1. rhombohedral Mg7Se6Te [R3m]: mBEEF hole effective mass (harmonic mean over directions) 0.566 m_e
2. tetragonal Sr4MgTe5 [I4/mmm]: r2SCAN hole effective mass (harmonic mean over directions) 0.439 m_e
3. tetragonal MnFe3Ni12 [P4/mmm]: r2SCAN elastic constant C13 162.9 GPa, elastic constant C33 300.6 GPa, elastic constant C44 151.9 GPa, maximum local spin moment 3.660 μB, VRH Poisson's ratio 0.275, longitudinal sound velocity v_l (polycrystalline) 6.327 km s⁻¹
4. tetragonal La2DyAg [I4/mmm]: PET-OMat-S (machine-learned potential) lowest optical phonon frequency at Γ (imaginary shown as negative) 53.58 cm^-1
5. orthorhombic Pd5Hf [Cmmm]: r2SCAN cell volume per atom 15.6 Å³/atom
6. Pb5SnS3Te3 [P3m1]: r2SCAN absorption edge at α = 10 μm⁻¹ 1.482 eV, reflectance R at λ = 589 nm 57.74 %, index of refraction n for 589 nm light 6.213, k (589 nm) 2.603, index of refraction n for 193 nm light 1.060, k (193 nm) 1.457
7. monoclinic Ge5Se7 [C2/m]: r2SCAN lattice parameter a 12.88 Å, b lattice parameter 3.722 Å, cell parameter along the c axis 12.43 Å, D_calc 5.209 g/cm3, mean nearest-neighbour distance 2.556 Å, angle between the a and c axes of the conventional cell 101.4 degrees
8. tetragonal HfRu4Zn2Ge [P4/mmm]: HSE06 elastic constant C33 338.1 GPa, elastic constant C44 120.9 GPa, VRH Poisson's ratio 0.291, longitudinal sound velocity v_l (polycrystalline) 5.568 km s⁻¹, shear sound speed (polycrystalline) 3.024 km s⁻¹, θ_D from elastic constants 414.8 K
9. rhombohedral Rh3Ni2 [R-3m]: PBEsol DOS within ~0.2 eV of E_F 1.637 states/eV per atom, spin polarisation near the Fermi level -23.93 %, maximum local spin moment 0.611 μB
10. trigonal Cd6SSeTe4 [P3m1]: PBE0 theoretical direct band gap 1.677 eV
11. Y3TaO7 [Cmcm]: PET-OMat-S (machine-learned potential) cell volume per atom 13.4 Å³/atom [measured: Y3TaO7 (C2221): volume 13.17 Å³/atom (diffraction)]
12. orthorhombic MgZr3Ir2NiZn2 [Amm2]: r2SCAN enthalpy of formation -0.62 eV/atom